| Compound | Symmetry | Functional | Volume [Å³ per atom] | experiment |
|---|---|---|---|---|
| Cs4PbMnTe4 | I222 | DFT-PBE | 48.9 | - |
| Zr3Sn | P63/mmc | DFT (r2SCAN) | 22.3 | Zr3Sn (Pm-3n): volume 22.31 Å³/atom (diffraction) |
| K2PtTe | P63/mmc | DFT (r2SCAN) | 35.0 | - |
| Zn2HfSe4 | Cccm | r2SCAN+rVV10 | 21.1 | - |
| KPt2Be | R-3m | r2SCAN+rVV10 | 23.2 | - |
| Li7TlSn | Imma | DFT (r2SCAN) | 18.4 | - |
| LaB8 | R-3m | DFT-PBE | 8.5 | - |
| CoIn2CrO6 | P21/c | r2SCAN+U | 10.2 | - |